Calculated properties

- yttrium lutetium oxide (YLuO3) (P3m1, No. 156), +1.6% uniaxial strain along [0001]: PBEsol low-frequency dielectric constant 19.7
- lithium tantalum niobium oxide (Li2TaNbO6) (C2/m, No. 12): PBE directionally averaged hole effective mass (harmonic mean) 1.633 m₀, energy relative to the C2 ordering -0.742 meV atom⁻¹
- B3 beryllium selenide, -2.4% uniaxial strain along [111]: PBE+D3(BJ) lowest Γ-point phonon frequency excluding acoustic modes (imaginary reported as negative) 524.8 cm-1, average electronic part of the relative permittivity 6.088, n_avg (long-wavelength limit, mean over directions) 2.467, Δn (n_e − n_o) -0.019; vs lab value: unstrained BeSe (F-43m): electronic permittivity 6.1
- NbMoO5 (I4mm), at 5 GPa: PBEsol computed band-gap energy 0.00 eV
- potassium lithium telluride (KLiTe) (P4/nmm, No. 129), +1.5% biaxial strain in the (001) plane: r2SCAN+D3(BJ) mean atomic volume 29.7 Å³ per atom; vs lab value: unstrained KLiTe (P4/nmm): volume 30.12 Å³/atom (diffraction)
- Zn2SnSiO6 (R3): PBE mean atomic volume 10.7 Å³ per atom
- FeLi3 (Pm-3m): PBE net spin moment 0.61 μB/atom
- indium manganese lead telluride (In2MnPbTe4) (I-42m, No. 121): LAK average DOS within approximately ±0.4 eV of the Fermi level 0.388 states/eV per atom, largest on-site spin moment 4.290 μB
- 6H-carborundum, started as P63mc: PET-OMAD-S+D3(BJ) (machine-learned potential) energy difference ΔE with respect to the P3m1 phase -1.47 meV atom⁻¹
- titanium molybdenum nitride (TiMoN) (I-4m2, No. 119), -1% uniaxial strain along [001]: RPBE average DOS within approximately ±0.2 eV of the Fermi level 0.531 states/eV per atom
- galena (lead monosulfide) (Fm-3m, No. 225), -1.5% uniaxial strain along [001]: PBE strain-induced change in total energy 2.570 meV atom⁻¹, uniaxial stress (+ tensile, − compressive) -2.055 GPa
- In3P2As (Cm): AM05 (remark: doubtful: it includes the strain energy of another functional's geometry) formation enthalpy -0.20 eV/atom
- Cu2SnWO6 (R-3): PET-OMat-S (machine-learned potential) modulus of rigidity (Hill average) 79.01 GPa, VRH-averaged elastic modulus E 206.3 GPa, Hill-averaged Poisson ratio 0.305, polycrystalline longitudinal sound velocity 6.081 km s⁻¹, polycrystalline transverse sound velocity 3.218 km s⁻¹, θ_D from elastic constants 475.3 K
- BiSnSbSe4, atomically thin sheet: PET-MAD-S 1.6 (machine-learned potential) (remark: without LO-TO splitting) highest phonon wavenumber at q = 0 (without LO–TO splitting) 191 cm-1
- BaCd2S3 (Cmmm), at 4 GPa: PBEsol mean atomic volume 24.6 Å³ per atom
- ZnHgSTe (Pmm2, No. 25), +1.6% biaxial strain in the (001) plane: PBE cell parameter a 4.298 Å, b 4.402 Å, cell length c 5.985 Å, D_calc 6.242 g/cm3, mean NN distance 2.553 Å, shortest center-to-vertex distance in the Te coordination polyhedron 2.664 Å
- ordered Cd0.375Zn0.625S (P3m1, No. 156): PBE CBM effective mass 0.16 m₀
- tantalum niobium carbide (TaNb2C3) (Cm, No. 8): LAK average DOS within approximately ±0.2 eV of the Fermi level 0.767 states/eV per atom
- zinc metagermanate (R3c, No. 161), on the lattice of ZnSnO3: r²SCAN (remark: doubtful) directionally averaged hole effective mass (harmonic mean) 2.611 m₀
- Cr2Ca2BO7 (P-421m, No. 113): r²SCAN computed E_CBM − E_VBM over the mesh k-points only (may exceed the true E_g, taken as 0 if below 0.1 eV) 0.18 eV
- lanthanum nickel oxide (La2NiO4) (Fmmm, No. 69), -1.2% biaxial strain in the (110) plane: PET-OMat-S (machine-learned potential) mean atomic volume 13.6 Å³ per atom; vs lab value: unstrained La2NiO4 (Cmce): volume 13.47 Å³/atom (diffraction)
- indium gallium aluminum oxide (InGa2AlO6) (R3, No. 146), -1.5% biaxial strain in the (0001) plane, other dimensions held: PBE0@PBE computed band-gap energy 5.03 eV
- SnSiO4 (P-3m1): PBE (remark: doubtful) formation enthalpy -1.82 eV/atom
- AlB4N4P (R3m, No. 160): MACE-MPA-0 (machine-learned potential) bulk modulus 242 GPa